DFT results

Formula	Space group	experimental value	Functional	Atomic volume [A^3/atom]
NaCaAsO4	Cmcm	NaCaAsO4 (Pnma): volume 14.32 Å³/atom (173 K, diffraction)	r2SCAN+rVV10	13.5
BaSrBiInSeS4	Cmc21	-	r2SCAN+rVV10	26.8
cerium cobalt silicide CeCo2Si2	I4/mmm	volume 15.34 Å³/atom (diffraction)	r2SCAN	15.3
Ca1 La1 N1 O3 Si1	Pnma	-	HSE06	15.0